Simulation summary

Within DFT-LDA, rhombohedral LiHSe in #160 is found to have a cell volume per atom of 14.4 Å^3/atom.
Within PET-OMAD-S (machine-learned potential), hexagonal Pd2Ge in P-62m is found to have a cell volume per atom of 14.7 Å^3/atom.
orthorhombic TaNb2VN4 in #25 was studied in optB88-vdW, where its cell volume per atom equals 10.5 Å^3/atom.
Within HSE06 hybrid DFT, cubic WO2 in #225 is found to have a cell volume per atom of 9.7 Å^3/atom. As measured, WO2 (P21/c) has a volume of 11.09 Å³/atom (diffraction).